DFT results

## ramsdellite TiO$_2$, at 20 GPa
HSE06 hybrid DFT results
theoretical smallest direct gap: 3.887 eV
experimental value: TiO2 (anatase, I41/amd) at ambient pressure: smallest direct gap 3.98 eV (experiment quoted from earlier work)

## BaMgPO4F in C2/c
HSE06 hybrid DFT results
theoretical smallest direct gap: 7.116 eV
shear modulus (Hill average): 32.93 GPa
Young's modulus (Hill average): 87.59 GPa
Poisson's ratio (Hill average): 0.330
longitudinal speed of sound in a polycrystal: 5.514 km/s
transverse speed of sound in a polycrystal: 2.779 km/s

## Cs2AcLaTeS3 in Pm
PBEsol0 results
theoretical smallest direct gap: 3.323 eV

## Rb$_2$GeF$_4$Br$_2$ in #139, +2.25% biaxial strain in the (100) plane
HSE06 hybrid DFT results
theoretical smallest direct gap: 5.433 eV

## cristobalite-type BPO4 in I-4, at 12 GPa
DFT-LDA results
theoretical smallest direct gap: 8.626 eV

## Zr-Ru-Al compound ZrRuAl$_2$ in #216
HSEsol results
theoretical smallest direct gap: 0.642 eV

## AlGa$_2$P$_2$Sb in #8, +2% biaxial strain in the (100) plane, other dimensions held
HSE06 hybrid DFT results
theoretical smallest direct gap: 1.589 eV

## Ta2Se5 in C2/c
PBE0-1/3 results
remark: doubtful
theoretical smallest direct gap: 1.340 eV